DFT results

- AlTe (space group P6_3/mmc): DFT-HSE06 DOS within ~0.4 eV of EF 0.289 states/eV per atom
- CuAl5 (space group P4/mmm): SCAN DOS within ~0.4 eV of EF 0.351 states/eV per atom
- Ni2CuAuSn8 (space group P4/mmm), 2 + 2 superlattice: BEEF-vdW (remark: doubtful: it includes the strain energy of another functional's geometry) formation energy -0.05 eV per atom
- Cu3Ni3Sn2 (space group P-3m1), SL with (m, n) = (2, 2): DFT-PBEsol spectral reflectance at 589 nm 55.51 %, real part of the complex refractive index at 589 nm 2.286, Im(ñ) at 589 nm 3.124, real part of the complex refractive index at 193 nm 1.496, Im(ñ) at 193 nm 2.219
- TiCoRhSi (space group Cmme), SL with (m, n) = (1, 1): vdW-DF-cx calculated Eg 0.00 eV
- LaYTa2O8 (space group Cm), SL with (m, n) = (2, 2): DFT-HSE06 mean bond length at the La site for 9-fold coordination 2.631 Å, mean bond length at the Y site for 9-fold coordination 2.580 Å
- InGaAs2 (space group P3m1), SL with (m, n) = (1, 1): DFT (LDA) ΘD (elastic) 277.4 K
- FeRuPt (space group I4mm): v2-sregTM (remark: not the ground state) net magnetic moment μ 0.62 Bohr magnetons per atom
- LaAlSe2 (space group Pm): PET-OMAD-S (machine-learned potential) formation energy -1.35 eV per atom
- CuAu-ordered CuInS2 (space group P-4m2): PET-MAD-S 1.6 (machine-learned potential) formation energy -0.66 eV per atom; vs measured: CuInS2 (I-42d): formation enthalpy -222 kJ/mol (give or take 0.034, from 902 to 1,110 K, by Knudsen-cell mass spectrometry)
- YLu (space group P-3m1), SL with (m, n) = (4, 4): DFT-r2SCAN DOS within ~0.4 eV of EF 1.564 states/eV per atom
- VMoB3 (space group C2/m), 2 + 2 superlattice: MACE-MPA-0 (machine-learned potential) volume per atom 8.9 Å3/atom
- YPt2Pb (space group P6_3/mmc): DFT-r2SCAN formation energy -0.88 eV per atom
- Hf2SiGeO8 (space group I-4m2), 1 + 1 superlattice: DFT (LDA) (remark: doubtful: it includes the strain energy of another functional's geometry) formation energy -3.31 eV per atom
- SrCu3Si (space group P4/nmm): SevenNet-0 (machine-learned potential) Hill-averaged shear modulus GH 29.31 GPa, Young's modulus (Voigt–Reuss–Hill average) 77.65 GPa, elastic tensor component C11 95.26 GPa, elastic tensor component C12 56.70 GPa, elastic tensor component C13 61.93 GPa, elastic tensor component C33 118.7 GPa
- SrCaO2 (space group P-3m1), SL with (m, n) = (3, 3): DFT-PBEsol static dielectric constant 17.7
- hexagonal CsCdBr3: LDA+SOC calculated Eg 2.57 eV; vs measured: optical gap 4.1 eV (experimental value quoted from earlier work)
- Nb6TeS (space group F4_132), SL with (m, n) = (2, 2): r²SCAN+SOC DOS within ~0.4 eV of EF 0.562 states/eV per atom
- Pt2In3 (space group P-3m1): DFT-HSE06 calculated Eg 0.00 eV
- Y3PSb2 (space group I4/mmm): PET-OMAD-S (machine-learned potential) Hill-averaged shear modulus GH 41.15 GPa, Young's modulus (Voigt–Reuss–Hill average) 103.0 GPa, elastic tensor component C11 118.2 GPa, elastic tensor component C12 67.02 GPa, elastic tensor component C13 19.27 GPa, elastic tensor component C33 173.1 GPa
- IrRh2Ga3 (space group P4/mmm): HSE12s DOS within ~0.4 eV of EF 0.301 states/eV per atom
- SnGeSi2C2 (space group Pmm2), SL with (m, n) = (2, 2): PET-OMat-S (machine-learned potential) formation energy 0.47 eV per atom
- Sb2S2Te, atomically thin sheet, two monolayers stacked with a 180° twist, sulfur above sulfur: r²SCAN+rVV10 ionization potential 5.97 eV
- Mo3Ir (space group Pm-3n): DFT-r2SCAN volume per atom 15.3 Å3/atom
- Pd3CuAgSb (space group Pmma), SL with (m, n) = (2, 2): DFT-r2SCAN calculated Eg 0.00 eV
- FeCo3Ga2 (space group Cmmm): SCAN+rVV10 calculated Eg 0.00 eV
- HoCsS2 (space group R-3m): PBEsol+SOC (remark: not the ground state) max. atomic spin moment ms 3.653 Bohr magnetons, maximum on-site orbital magnetic moment (absolute value) 3.302 Bohr magnetons
- MgAt2 (space group I-42d): DFT-HSE06 formation energy -1.30 eV per atom
- Nb6GeSb (space group Pm-3), SL with (m, n) = (1, 1): DFT-PBEsol formation energy -0.33 eV per atom
- SrInBi2 (space group P4/mmm): DFT (LDA) (remark: doubtful: it includes the strain energy of another functional's geometry) formation energy -0.48 eV per atom
- NaLiTiCrSe4 (space group P2/m), SL with (m, n) = (1, 1): MN15-L (remark: doubtful) net magnetic moment μ 0.28 Bohr magnetons per atom
- Sn3Pb3SeSTe4 (space group P1), 2 + 2 superlattice: DFT-r2SCAN (remark: doubtful: the gap is so narrow that the bands may be inverted) harmonic mean of the directional hole effective masses 0.100 m_e